{"compound": "tetragonal ZrSiO4", "space_group": "P-421m, No. 113", "method": "HSEsol", "calculated energy band gap [eV]": 4.31, "experiment": "ZrSiO4 (amorphous): band gap 6.0 eV"}
{"compound": "Co", "space_group": "Fm-3m", "method": "PBE+SOC", "calculated energy band gap [eV]": 0.00, "experiment": "band gap 0 eV (A1, metallic, no gap)"}
{"compound": "monoclinic MnPS3", "space_group": "C2/m, No. 12", "system": "+0.8% (001) biaxial strain", "method": "TASK", "calculated energy band gap [eV]": 2.39, "experiment": "unstrained MnPS3 (layered MPS3 structure, C2/m): band gap 2.94 eV (5 K, optical)"}
{"compound": "PbRuO3", "space_group": "Pm-3m", "system": "at 5 GPa", "method": "hybrid DFT (HSE06)", "calculated energy band gap [eV]": 0.00}
{"compound": "orthorhombic ordered Ge0.5Si0.5O2", "space_group": "Cmmm, No. 65", "system": "at the lattice parameters of SnSiO4", "method": "GW (G₀W₀@PBE)", "calculated energy band gap [eV]": 2.91}
{"compound": "Hf4W3", "space_group": "Imm2", "method": "DFT-PBE", "calculated energy band gap [eV]": 0.00}
{"compound": "Na3Cl2F", "space_group": "I4/mmm", "method": "GW (G₀W₀@PBE)", "calculated energy band gap [eV]": 8.18}
{"compound": "LiAsF6", "space_group": "R-3", "system": "+1.6% biaxial strain in the (0001) plane", "method": "PBE0@PBE", "calculated energy band gap [eV]": 9.01}
{"compound": "rhombohedral SnGaMo3Zr3", "space_group": "R3, No. 146", "system": "+2.25% [1-100] uniaxial strain", "method": "DFT (LDA)", "calculated energy band gap [eV]": 0.00}
{"compound": "monoclinic TaZrAlC3", "space_group": "C2/m, No. 12", "method": "PW91", "calculated energy band gap [eV]": 0.00}
{"compound": "hexagonal MnZr6Te2", "space_group": "P-62m, No. 189", "method": "DFT (LDA)", "calculated energy band gap [eV]": 0.00}
{"compound": "Ga3Al5Te4Se4", "system": "ultrathin sheet, biaxially strained in plane by +1.6%", "method": "GLLB-SC", "calculated energy band gap [eV]": 2.35}
{"compound": "trigonal ZnCdSSe", "space_group": "P3m1, No. 156", "method": "HSE06@PBE", "calculated energy band gap [eV]": 1.54, "experiment": "Cd0.5Zn0.5S0.5Se0.5 (wurtzite, P63mc): band gap 2.43 eV (film, 300 K, optical transmission)"}
{"compound": "CdAlS2F", "space_group": "P4/mmm", "system": "on the lattice of PbAlS2F", "method": "DFT (LDA)", "calculated energy band gap [eV]": 0.00}
{"compound": "Pb3ZrTi2O9", "space_group": "Pmm2", "system": "+1% biaxial strain in the (001) plane", "method": "DFT-PBEsol", "calculated energy band gap [eV]": 2.06}
{"compound": "Zn4Se3S", "space_group": "P-43m", "method": "hybrid DFT (HSE06)", "calculated energy band gap [eV]": 2.67}
{"compound": "orthorhombic SnHfGe2O8", "space_group": "Cmm2, No. 35", "system": "+2.4% (010) biaxial strain", "method": "HSE06@PBE", "calculated energy band gap [eV]": 3.02}
{"compound": "monoclinic Al5GaAs6", "space_group": "Pm, No. 6", "method": "PBE0@PBE", "calculated energy band gap [eV]": 2.69}
{"compound": "trigonal AlGa5P6", "space_group": "P3m1, No. 156", "system": "-0.5% (0001) biaxial strain", "method": "HSE06@PBE", "calculated energy band gap [eV]": 2.12}
{"compound": "Li2BiNbO6", "space_group": "R-3", "method": "DFT-PBE", "calculated energy band gap [eV]": 1.26}
{"compound": "tetragonal In2SnSe4", "space_group": "I-4m2, No. 119", "method": "DFT-PBE", "calculated energy band gap [eV]": 0.00}
{"compound": "zeta-Mn2N", "space_group": "Pbcn, No. 60", "system": "+2.4% [001] uniaxial strain", "method": "DFT-PBE", "calculated energy band gap [eV]": 0.00}
{"compound": "rhombohedral SnMgAs2", "space_group": "R3m, No. 160", "system": "+0.75% [11-20] uniaxial strain", "method": "r²SCAN+D3(BJ)", "calculated energy band gap [eV]": 0.00}
{"compound": "In3BiSe3Te3", "system": "ultrathin sheet", "method": "HSE06@PBE", "calculated energy band gap [eV]": 0.63}